antiperovskite AlCGd$_{3}$ (-3.6% biaxial strain parallel to (001), zero out-of-plane strain) was studied in PBEsol+U, where its calculated electronic band gap equals 0.0 eV. Ca3SnTe4 (Pm-3m) was studied in PBEsol, where its elastic-constant Debye temperature T$_{D}$ equals 231.8 K and its m$_{h}$* (harmonic average over directions) equals 0.051 m0. Li$_{3}$Te$_{4}$V (P$\bar{4}$3m, #215) was studied in PBEsol (remark: doubtful), where its static dielectric constant equals 6. Within PET-OMAD-S (machine-learned potential), AsCaMgSbSr (Cmc2$_{1}$, #36) is found to have an E$_{f}$ of -1.0 eV/atom. Within HSE06, WMoO6 (R3m) is found to have a mean atomic volume of 14 Å^3/atom. TaNbSi2C4 (P3m1) was studied in PET-OMAD-S (machine-learned potential), where its G$_{Hill}$ equals 71.77 GPa, its Hill Young's modulus E$_{H}$ equals 192.4 GPa, its C$_{11}$ equals 335.2 GPa, its C$_{12}$ equals 111.4 GPa, its C$_{13}$ equals 139.2 GPa and its C$_{33}$ equals 366.5 GPa. Within PET-OMAD-S (machine-learned potential), Ag$_{3}$Cu$_{3}$NbTa (P4mm, #99) (remark: without LO-TO splitting) is found to have a maximum zone-center phonon frequency (no LO-TO splitting) of 232 cm^-1. AgO$_{4}$PZn (I$\bar{4}$, #82) (+1.6% equibiaxial strain in (001)) was studied in revM06, where its calculated lowest direct bandgap equals 6.351 eV, its ΔE vs. the undeformed cell equals 1.106 meV atom⁻¹ and its average in-plane stress (tensile positive) equals 0.850 GPa. Within PET-OMat-S+D3(BJ) (machine-learned potential), Ca$_{2}$O$_{3}$Sr (P$\bar{3}$m1, #164) is found to have a lowest Γ-point phonon frequency excluding acoustic modes (imaginary reported as negative) of 118.8 cm^-1, an average κ$_{L}$ at room temperature of 8.764 W/mK, a lattice contribution to the thermal conductivity normal to the c axis at room temperature of 9.116 W/mK, a c-axis κ$_{lat}$ at room temperature of 8.060 W/mK and an average lattice thermal conductivity of the isotopically pure crystal at room temperature of 8.844 W/mK. AgGeSiP3 (Cm) was studied in OFR2, where its density of states within about 0.2 eV of the Fermi energy equals 0.076 states/eV per atom. Within HISS, PbRaSeO₆ (P312) is found to have a calculated lowest direct bandgap of 3.742 eV. Experiment gives O4TaY (P2/c) a formation enthalpy of -2067 kJ/mol, or -3.571 eV/atom (M' monoclinic, powder, 298 K, oxide melt solution calorimetry with literature oxide enthalpies). Within SevenNet-0+D3(BJ) (machine-learned potential), M'-O$_{4}$TaY is found to have an E$_{f}$ of -3.4 eV/atom. Experiment gives BeTe (zinc blende, F-43m) a band gap of 2.8 eV (300 K, indirect, optical reflection). BeTe (P4$_{2}$/mnm, #136) was studied in GW (G₀W₀@r²SCAN), where its calculated electronic band gap equals 3.0 eV. Within HSE06, BiCd$_{2}$GaO$_{6}$ (R3, #146) is found to have a calculated electronic band gap of 1.5 eV. Within PBEsol, Cd$_{2}$MgSb$_{2}$ (P$\bar{3}$m1, #164) is found to have a mean atomic volume of 26 Å^3/atom. Ba$_{3}$Ca$_{4}$Sn$_{4}$Sr (Pm, #6) was studied in r²SCAN, where its calculated electronic band gap equals 0.5 eV. Ba$_{3}$HfO$_{9}$SnTi (P3m1, #156) was studied in LDA+U, where its mean atomic volume equals 13 Å^3/atom. In experiments on unstrained GdInPd2 (Fm-3m), the volume is 19.27 Å³/atom (diffraction). GdInPd$_{2}$ (Fm$\bar{3}$m, #225) (-1% equibiaxial strain in (001)) was studied in PET-OMat-S (machine-learned potential), where its mean atomic volume equals 20 Å^3/atom. AgBaSiZn$_{2}$ (I4mm, #107) was studied in r²SCAN+SOC, where its mean atomic volume equals 22 Å^3/atom. BrCl$_{3}$CsOV (P1, #1) (+2% biaxial strain parallel to (100), zero out-of-plane strain) was studied in r²SCAN, where its mean nearest-neighbour distance equals 2.280 Å, its smallest first-neighbour distance of chlorine equals 2.254 Å and its longest Cl–neighbour distance in the first coordination sphere equals 2.295 Å. MnFeAl2 (P4/mmm) was studied in PBEsol, where its density of states within about 0.4 eV of the Fermi energy equals 0.910 states/eV per atom, its spin polarisation near the Fermi level equals -44.23 % and its largest on-site spin moment equals 2.184 μ_B. Al$_{3}$Mg$_{2}$Rh (R$\bar{3}$m, #166) was studied in LDA, where its density of states within about 0.4 eV of the Fermi energy equals 0.346 states/eV per atom. CaLaLuZn (I4/mmm, #139) was studied in BEEF-vdW, where its mean atomic volume equals 31 Å^3/atom. Within PBEsol, Co$_{2}$GeLaSi (I4mm, #107) (remark: doubtful: it relaxed to a cell whose proportions differ from the given one's by over 8%) is found to have a density of states within about 0.4 eV of the Fermi energy of 0.815 states/eV per atom, a highest Γ-point phonon frequency of the simulation cell of 385.4 cm^-1 and a LaCo$_{2}$Ge$_{2}$–LaCo$_{2}$Si$_{2}$ mixing energy (I4/mmm endmembers as reference) of -1.949 meV atom⁻¹. Within HLE16, SnCl3Br (Pmn21) (at 1.5 GPa) is found to have a calculated lowest direct bandgap of 3.358 eV. AuRhTi (C2/c, #15) was studied in r²SCAN, where its E$_{f}$ equals -0.6 eV/atom. AuCuGe$_{2}$La (F222, #22) was studied in vdW-DF-C09, where its calculated electronic band gap equals 0.0 eV. Nb$_{3}$Ta$_{8}$Zr (C2/m, #12) was studied in PBEsol, where its ρ equals 14.02 g cm⁻³, its mean nearest-neighbour distance equals 2.827 Å, its a equals 9.329 Å, its unit-cell parameter b equals 9.322 Å, its cell length c equals 5.478 Å and its β (conventional cell) equals 115.3 °. Within PBEsol, BePb$_{4}$S$_{5}$ (Immm, #71) is found to have a density of states within about 0.2 eV of the Fermi energy of 0.078 states/eV per atom. Mg4ZnO5 (I4/m) was studied in WC, where its E$_{f}$ equals -2.6 eV/atom. RbKCd₂As₂ (C2/m, no. 12) was studied in HSE12, where its mean atomic volume equals 31 Å^3/atom. Ag$_{4}$Al$_{2}$La (I4/mmm, #139) was studied in rMS-RPBEl, where its E$_{f}$ equals -0.3 eV/atom.